ZrAgScSe4 (space group Imma, #74) by vdW-DF-cx (remark: doubtful: the gap is so narrow that the bands may be inverted) → hole mass (harmonic mean over directions) 0.266 m_e
Hg2Au5Mg (space group I4/mmm, #139) by r²SCAN → formation energy -0.15 eV per atom
Cu3VZr2 (space group P4/mmm, #123) by optPBE-vdW (remark: doubtful: it includes the strain energy of another functional's geometry) → formation energy 0.03 eV per atom
TaCr2Co5 (space group Cmmm) by SOGGA → density of states within about 0.2 eV of the Fermi level 1.142 states/eV per atom
WPBi (space group I4/mmm) by LDA → density of states within about 0.2 eV of the Fermi level 0.506 states/eV per atom
L12 NbCo3 (space group Pm-3m), +0.8% uniaxial strain along [001] by SCAN → density of states within about 0.2 eV of the Fermi level 0.699 states/eV per atom, mean Fermi velocity 3.032 10⁵ m/s
Cs2AuI3Br2 (space group P-1) by r²SCAN → calculated band gap 0.39 eV
CrLi4NaO4 (space group Pmmn, #59) by PBE+U → largest spin moment on one atom 2.840 μB
UBC (space group Cmcm, #63), +0.8% equibiaxial strain in (001) by r²SCAN → lattice constant a 3.648 Å, lattice constant b 12.01 Å, lattice constant c 3.269 Å, density 12.10 g/cm³, mean distance to the nearest neighbour 1.839 Å, shortest distance from B to its first shell of neighbours 1.581 Å [lab value: UBC (Cmcm): a = 3.593, b = 11.989, c = 3.347 Å (295 K, on the paper's own axes)]
C4H5N3O2 (space group P1, #1), uniaxial strain ∥ [010]: +1% by SOGGA → calculated band gap 2.35 eV
double perovskite MoFePb2O6 by LAK (remark: doubtful: it includes the strain energy of another functional's geometry) → formation energy -1.83 eV per atom
InAu3 (space group Pmmn, #59), +2.25% equibiaxial strain in (001), other strain components zero by PBEsol → density of states within about 0.2 eV of the Fermi level 0.328 states/eV per atom, mean in-plane stress, positive in tension 5.970 GPa
NiRh4Zr3 (space group P4/mmm, #123) by r²SCAN → formation energy -0.66 eV per atom
Zr2PdAuGa2 (space group P-3m1), P-3m1 order with 38% unlike pairs by HSE06 (remark: doubtful: it includes the strain energy of another functional's geometry) → formation energy -0.75 eV per atom
Al5AgNi2Co2 (space group P2/m, #10), at the lattice parameters of Co2Ni2CuAl5 by r²SCAN → density of states within about 0.2 eV of the Fermi level 0.358 states/eV per atom, largest spin moment on one atom 0.787 μB
FeNi3 (space group I4/mmm) by RPA@PBEsol (remark: doubtful: it includes the strain energy of another functional's geometry) → formation energy -0.08 eV per atom